DFT results

According to PBEsol, Cu$_{2}$CdPbO$_{4}$ (P4mm) has a density of states within about 0.2 eV of the Fermi energy of 0.281 states/eV per atom.
According to rev-vdW-DF2, Hf2CTe2 (I4/mmm) has a mean atomic volume of 25.5 Å³ per atom.
According to LDA, Zr$_{5}$Te$_{2}$Se$_{2}$ (C2/m) has a density of states within about 0.2 eV of the Fermi energy of 0.596 states/eV per atom.
According to PBE, ScGaAl$_{2}$N$_{4}$ (P4mm) has a hole effective mass (harmonic mean over directions) of 0.315 mₑ, a Voigt–Reuss–Hill shear modulus of 157.8 GPa, a polycrystalline Young's modulus (Hill) of 379.7 GPa, a c$_{11}$ of 457.7 GPa and a c$_{12}$ of 31.19 GPa.
At the GFN1-xTB (tight binding) level, zinc-blende InAs (F-43m) (-0.75% uniaxial strain along [111]) shows an elastic strain energy of 0.234 meV/atom and an applied uniaxial stress (σ > 0 for tension) of -0.363 GPa.
At the MACE-MPA-0 (machine-learned potential) level, CdMgZn$_{2}$Te$_{4}$ (Pmm2) (uniaxial strain ε = +1.5% along [010]) shows a mean atomic volume of 32.9 Å³ per atom.
According to MACE-MPA-0 (machine-learned potential), Ba2SbNbO6 (P4/mmm) has a minimum optical phonon frequency ω$_{min}$ at the Γ point (imaginary modes negative) of -130.2 1/cm.
At the PBE level, HfZr$_{3}$O$_{8}$ (Pmm2) (+3% (010) biaxial strain) shows a maximum distance from O to its first-shell neighbors of 2.099 Å and a relative change in the (010) interplanar spacing of -2.320 %.
According to LDA, Al$_{3}$V$_{3}$N$_{8}$ (P-6) (remark: doubtful) has a density of states within about 0.4 eV of the Fermi energy of 0.166 states/eV per atom.
At the WC level, vacancy-ordered double perovskite caesium hexachloroplatinate (+0.75% (001) biaxial strain) shows a calculated E$_{g}$ (direct) of 1.981 eV. Experiment gives unstrained Cs2PtCl6 (Fm-3m) an optical gap of 2.16 eV (powder).
At the PET-OMat-S (machine-learned potential) level, Zn4CBr4 (I4/mmm) shows a mean atomic volume of 18.9 Å³ per atom.
According to PBEsol, Ni$_{3}$Ag$_{2}$CuSn$_{2}$ (Pm) (+1% (010) biaxial strain) has a lattice parameter a of 5.381 Å, a lattice parameter b of 4.250 Å, a unit-cell edge length c of 5.454 Å, a mass per unit volume of 9.836 g/cm³, an average nearest-neighbour interatomic distance of 2.574 Å and a minimum first-shell coordination distance d$_{min}$ of Cu of 2.587 Å.
According to EAM (force field), TiAg (P4/nmm) (fixed TiCu cell) (remark: without LO-TO splitting) has a highest phonon wavenumber at q = 0 (without LO–TO splitting) of 324 1/cm.
According to HSE06@PBE, a sheet of MoSSe (+4.8% biaxial strain in its plane) has a calculated E$_{g}$ (direct) of 1.716 eV.
At the PBEsol level, WRuO$_{4}$ (Cmmm) shows a density of states within about 0.2 eV of the Fermi energy of 0.454 states/eV per atom.
According to HSE06@PBE, a 2D form of Ge$_{2}$TeSe (+1% uniaxial strain along the shortest lattice vector) (remark: doubtful) has a valence band maximum below the vacuum level of 4.59 eV.
At the PBE level, YIn2Al2N5 (Cm) (-1% uniaxial strain along [010]) shows a mean atomic volume of 14.0 Å³ per atom.
At the PBE level, NaLiB2O4 (C2) shows a mean atomic volume of 8.1 Å³ per atom.
According to PBEsol, NaAgClBr (R3m) has a minimum optical phonon frequency ω$_{min}$ at the Γ point (imaginary modes negative) of 72.78 1/cm, a direction-averaged optical dielectric constant of 3.871, a n$_{∞}$ (orientational average) of 1.968 and a n$_{e}$ − n$_{o}$ of -0.095.
According to LDA, TiWSn$_{6}$ (C2/m) has a density of states within about 0.2 eV of the Fermi energy of 0.836 states/eV per atom and a largest on-site spin moment of 0.000 μ_B.
According to PBEsol, Co3Cu3In2Bi2 (Pmm2) has a calculated E$_{gap}$ of 0.00 eV.
At the PBE level, BaSrZrTiO$_{6}$ (Pmm2) (uniaxial strain ε = -1.5% along [001]) (remark: doubtful) shows a hole effective mass (harmonic mean over directions) of 1.271 mₑ.
At the r2SCAN level, In$_{2}$TeS (Ima2) (uniaxial strain ε = +2% along [100]) shows a mean atomic volume of 30.1 Å³ per atom.
At the LDA level, MgAl$_{3}$B$_{8}$ (Fmmm) shows a calculated E$_{gap}$ of 0.00 eV.
According to rev-vdW-DF2, GeSc4Te7 (P-3m1) has a mean atomic volume of 29.2 Å³ per atom.
According to PBEsol, K$_{2}$TaNbSe$_{6}$ (Fm-3m) (at 4 GPa) has a mean atomic volume of 24.5 Å³ per atom.
At the PBE level, La$_{2}$PtPdBi$_{2}$ (R3m) (remark: doubtful) shows a c$_{44}$ of 36.06 GPa, a Hill-averaged Poisson ratio of 0.305, a longitudinal wave velocity of the polycrystalline aggregate of 3.475 km s⁻¹, a transverse acoustic velocity v$_{T}$ in polycrystalline form of 1.841 km s⁻¹ and a θ$_{D}$^el of 200.5 K.
At the PET-OMat-S (machine-learned potential) level, NiAs-type CrSb (P63/mmc) (+3.6% biaxial strain in the (10-10) plane) shows an elastic strain energy of 19.46 meV/atom and an average in-plane normal stress (+ tensile, − compressive) of 4.122 GPa.
According to r2SCAN, Co$_{2}$Pt$_{2}$SiGe (P-6m2) (remark: doubtful) has a mean atomic volume of 13.5 Å³ per atom.
According to r2SCAN, lithium bismuthate (R-3) (remark: doubtful) has a hole effective mass (harmonic mean over directions) of 3.334 mₑ.
At the PBE level, Ag5CuSn2 (Pm) shows a minimum first-shell coordination distance d$_{min}$ of Sn of 2.878 Å and a maximum distance from Sn to its first-shell neighbors of 3.090 Å.
According to HSE06@PBE, W$_{2}$Se$_{3}$S (Cm) has a calculated E$_{gap}$ of 1.44 eV.